Relaxed structures from a DFT study of C on O's site in Dy2O3 (Ia-3)

They can include metastable forms and reference structures, such as a clean host or a free molecule. Learned potentials proposed many of the starting structures, and made any amorphous part.

A periodic cell (CDy32O47, charge +5, net moment 1 μB), relaxed in HSE06 with forces of up to 0.38 eV/Å left:
80
Lattice="0 0 -10.5989 0 10.5989 0 10.5989 0 0" pbc="T T T"
Dy 5.35 0.027 -10.554
Dy 7.931 2.352 -10.584
Dy 2.632 3.06 -10.595
Dy 5.283 5.361 -10.587
Dy 10.587 5.368 -10.572
Dy 7.934 7.652 -10.588
Dy 2.641 8.293 -10.546
O 3.79 1.419 -9.608
O 6.796 3.987 -9.572
O 1.476 6.739 -9.515
O 9.085 9.257 -9.53
O 9.536 1.514 -9.221
O 1.006 3.852 -9.23
O 6.33 6.851 -9.219
O 6.668 1.094 -9.076
O 3.901 4.314 -9.098
O 9.217 6.396 -9.08
O 4.203 9.156 -9.106
O 1.327 9.669 -9.073
Dy 5.305 2.731 -8.328
Dy 10.578 7.98 -8.246
Dy 3.002 0.073 -8.101
Dy 8.255 0.015 -7.988
Dy 2.278 5.327 -7.982
Dy 7.598 5.334 -7.972
Dy 10.429 2.831 -7.689
Dy 5.336 7.882 -7.662
O 9.182 4.304 -6.788
O 3.906 6.396 -6.777
O 6.599 9.536 -6.834
O 4.248 1.562 -6.727
O 6.335 3.82 -6.662
O 1.008 6.75 -6.644
O 9.491 9.139 -6.606
O 9.139 1.415 -6.361
O 1.438 3.818 -6.413
O 6.775 6.674 -6.346
O 1.791 0.445 -6.081
O 3.428 9.463 -6.021
Dy 5.455 0.079 -5.393
Dy 2.776 2.506 -5.399
Dy 7.923 3.029 -5.293
Dy 5.334 5.322 -5.301
Dy 10.556 5.295 -5.261
Dy 2.628 7.427 -5.279
Dy 7.894 8.235 -5.268
Dy 10.312 10.585 -5.251
C 2.579 10.248 -5.242
O 1.728 9.46 -4.453
O 3.358 0.446 -4.381
O 6.681 1.438 -4.221
O 3.872 3.842 -4.174
O 9.094 6.665 -4.233
O 6.316 9.166 -3.963
O 9.546 3.775 -3.919
O 4.249 6.755 -3.917
O 6.703 4.317 -3.785
O 1.353 6.395 -3.782
O 9.231 9.525 -3.729
Dy 5.448 2.852 -2.865
Dy 10.532 7.89 -2.908
Dy 7.573 0.022 -2.603
Dy 2.985 5.325 -2.588
Dy 8.277 5.342 -2.604
Dy 2.325 10.589 -2.389
Dy 5.292 7.972 -2.321
Dy 10.536 2.758 -2.23
O 9.203 1.093 -1.511
O 1.35 4.32 -1.473
O 6.654 6.385 -1.497
O 9.537 6.845 -1.355
O 1.071 9.119 -1.406
O 3.943 9.626 -1.442
O 6.324 1.516 -1.347
O 4.252 3.866 -1.341
O 1.457 1.432 -1.06
O 9.103 3.969 -1.021
O 3.78 6.738 -1.035
O 6.781 9.254 -1.046
Dy 10.523 0.028 0

A periodic cell (CDy32O47, charge +6), relaxed in DD-RSH-CAM with forces of up to 0.15 eV/Å left:
80
Lattice="0 0 -10.5989 0 10.5989 0 10.5989 0 0" pbc="T T T"
Dy 7.923 2.335 -10.582
Dy 5.288 5.346 -10.586
Dy 10.589 5.372 -10.562
Dy 7.937 7.636 -10.587
Dy 5.36 0.004 -10.539
Dy 2.652 8.262 -10.52
O 3.776 1.399 -9.622
O 6.804 3.973 -9.574
O 1.471 6.725 -9.505
O 9.095 9.253 -9.549
O 9.544 1.508 -9.229
O 1.015 3.847 -9.231
O 6.334 6.835 -9.224
O 6.677 1.085 -9.089
O 3.901 4.301 -9.097
O 9.215 6.384 -9.079
O 4.195 9.153 -9.078
O 1.322 9.662 -9.066
Dy 5.324 2.726 -8.357
Dy 10.571 7.962 -8.265
Dy 2.993 0.068 -8.1
Dy 8.248 0.004 -8.008
Dy 2.288 5.335 -7.979
Dy 7.599 5.321 -7.971
Dy 10.439 2.819 -7.692
Dy 5.356 7.87 -7.674
O 4.3 1.52 -6.774
O 9.178 4.289 -6.784
O 3.901 6.426 -6.762
O 6.596 9.532 -6.821
O 6.305 3.817 -6.658
O 1.02 6.771 -6.641
O 9.463 9.097 -6.631
O 9.139 1.396 -6.371
O 1.44 3.826 -6.405
O 6.778 6.665 -6.351
O 1.756 0.565 -6.02
O 3.357 9.578 -5.954
Dy 2.922 2.571 -5.535
Dy 5.445 0.05 -5.38
Dy 7.916 3.014 -5.302
Dy 5.343 5.347 -5.286
Dy 10.559 5.309 -5.275
Dy 2.627 7.473 -5.274
Dy 7.872 8.214 -5.261
Dy 10.267 10.503 -5.323
C 2.53 10.363 -5.202
O 3.277 0.577 -4.361
O 1.701 9.574 -4.429
O 6.655 1.432 -4.225
O 3.874 3.859 -4.162
O 9.087 6.65 -4.22
O 9.63 3.69 -3.955
O 4.241 6.779 -3.916
O 6.306 9.155 -3.95
O 6.728 4.306 -3.797
O 1.354 6.431 -3.793
O 9.226 9.528 -3.74
Dy 5.456 2.858 -2.853
Dy 10.522 7.889 -2.893
Dy 7.56 0.023 -2.606
Dy 2.978 5.349 -2.587
Dy 8.273 5.338 -2.6
Dy 2.388 10.513 -2.351
Dy 5.309 7.947 -2.299
Dy 10.483 2.798 -2.162
O 9.202 1.087 -1.512
O 1.343 4.329 -1.475
O 6.667 6.36 -1.498
O 9.534 6.829 -1.354
O 1.085 9.096 -1.385
O 3.971 9.575 -1.402
O 6.314 1.504 -1.345
O 4.241 3.869 -1.345
O 1.47 1.445 -1.196
O 9.094 3.969 -1.008
O 3.794 6.723 -1.022
O 6.792 9.244 -1.043
Dy 10.53 0.017 -0.005
Dy 2.635 3.055 -0.004

A periodic cell (CDy32O47, charge +5, net moment 1 μB), relaxed in DD-RSH-CAM with forces of up to 0.12 eV/Å left:
80
Lattice="0 0 -10.5989 0 10.5989 0 10.5989 0 0" pbc="T T T"
Dy 5.347 0.023 -10.556
Dy 10.529 0.031 -10.597
Dy 7.929 2.355 -10.582
Dy 2.631 3.059 -10.592
Dy 5.285 5.362 -10.584
Dy 10.584 5.37 -10.58
Dy 7.932 7.645 -10.587
Dy 2.641 8.289 -10.549
O 3.792 1.417 -9.603
O 6.791 3.984 -9.567
O 1.471 6.739 -9.515
O 9.087 9.256 -9.534
O 9.535 1.516 -9.221
O 1.008 3.86 -9.231
O 6.331 6.848 -9.214
O 6.669 1.091 -9.081
O 3.904 4.311 -9.099
O 9.217 6.391 -9.083
O 4.204 9.153 -9.106
O 1.328 9.661 -9.074
Dy 5.308 2.726 -8.326
Dy 10.571 7.976 -8.249
Dy 3.005 0.066 -8.099
Dy 8.26 0.016 -7.989
Dy 2.282 5.33 -7.985
Dy 7.599 5.334 -7.968
Dy 10.43 2.832 -7.696
Dy 5.34 7.884 -7.659
O 9.184 4.301 -6.785
O 3.906 6.401 -6.775
O 6.601 9.54 -6.832
O 4.248 1.551 -6.73
O 6.334 3.823 -6.659
O 1.013 6.752 -6.646
O 9.489 9.14 -6.612
O 9.15 1.416 -6.359
O 1.437 3.822 -6.413
O 6.772 6.674 -6.347
O 1.804 0.436 -6.072
O 3.416 9.475 -6.013
Dy 5.451 0.073 -5.39
Dy 2.781 2.503 -5.404
Dy 7.926 3.034 -5.289
Dy 5.335 5.327 -5.296
Dy 10.55 5.303 -5.263
Dy 2.629 7.427 -5.276
Dy 7.893 8.235 -5.272
Dy 10.319 10.574 -5.257
C 2.582 10.25 -5.243
O 1.742 9.47 -4.465
O 3.347 0.435 -4.396
O 6.674 1.441 -4.224
O 3.871 3.844 -4.173
O 9.092 6.67 -4.229
O 6.318 9.166 -3.958
O 9.548 3.779 -3.915
O 4.248 6.757 -3.915
O 6.703 4.316 -3.785
O 1.353 6.399 -3.786
O 9.231 9.527 -3.736
Dy 5.448 2.856 -2.862
Dy 10.531 7.89 -2.909
Dy 7.567 0.027 -2.608
Dy 2.983 5.333 -2.587
Dy 8.278 5.341 -2.606
Dy 2.32 10.58 -2.393
Dy 5.293 7.971 -2.314
Dy 10.53 2.756 -2.219
O 9.197 1.093 -1.504
O 1.35 4.318 -1.473
O 6.656 6.382 -1.496
O 9.533 6.845 -1.357
O 1.068 9.12 -1.405
O 3.94 9.624 -1.441
O 6.324 1.517 -1.347
O 4.248 3.87 -1.341
O 1.46 1.432 -1.068
O 9.099 3.97 -1.019
O 3.785 6.737 -1.033
O 6.783 9.254 -1.045
